Calculated properties

GaAlS3 in R-3 by PBEsol -> volume per atom 17.5 A^3/atom
rock-salt BaO by HSEsol -> calculated minimum direct band gap 3.230 eV; vs expt.: smallest direct gap 3.98 eV (NaCl type, single crystal, 2 K, direct gap at X point)
InGaSe2 in R3m, +3.6% uniaxial strain along [11-20] by SevenNet-l3i5+D3(BJ) (machine-learned potential) -> total energy per atom referenced to zero strain 4.947 meV atom⁻¹, σ (uniaxial, tension positive) 1.624 GPa
Mo4FeSe8 in F-43m, #216 by PBEsol -> volume per atom 19.9 A^3/atom
Mn3CoNi4 in Cmmm, #65 by LDA -> calculated E_gap 0.00 eV
Ni4SiGe3 in Pm, #6, +0.8% biaxial strain in the (010) plane by PBE -> volume per atom 13.5 A^3/atom
WSe3 in P-421m, +0.8% biaxial strain in the (001) plane by HSE06 -> calculated E_gap 0.75 eV
Ti4GeSi7 in C2, #5, -3% uniaxial strain along [001] by PBEsol -> volume per atom 13.7 A^3/atom
In4Ga2Se5S, sheet, -1.5% biaxial strain in its plane by PBEsol -> directionally averaged hole effective mass (harmonic mean) 2.793 mₑ, total energy per atom referenced to zero strain 3.914 meV atom⁻¹, average in-plane stress σ2D (+ tensile, − compressive) -1.254 N/m
SiGeO4 in P1 by SCAN (remark: doubtful: it includes the strain energy of another functional's geometry) -> ΔE relative to the P21 configuration -20.51 meV atom⁻¹
LiAgO in I4/mmm, started as I-4m2 by LDA (remark: doubtful: it includes the strain energy of another functional's geometry) -> ΔE (vs. R3m phase) -200.2 meV atom⁻¹
GaAl4Sb5 in Imm2, #44, +2% uniaxial strain along [010] by HSE06@PBE -> calculated E_gap 1.45 eV; vs expt.: Al0.8Ga0.2Sb (alloy, F-43m): band gap 1.49 eV (300 K, cast ingot, p-type 8.6e17 to 2.8e18 cm-3, optical)
Sc2GeTiO7 in Cm, #8 by MS2 -> calculated minimum direct band gap 4.664 eV
Pb2P2S7 in C2, #5, +0.5% uniaxial strain along [001] by HSE06@PBE -> calculated minimum direct band gap 2.759 eV
CrZn2Te3 in Imm2, #44, at 6 GPa by r2SCAN -> calculated E_gap 0.00 eV
vacancy-ordered double perovskite Rb2SnCl6 in Fm-3m, #225 by optB88-vdW -> calculated E_gap 1.82 eV; vs expt.: optical gap 4.42 eV (powder, diffuse reflectance)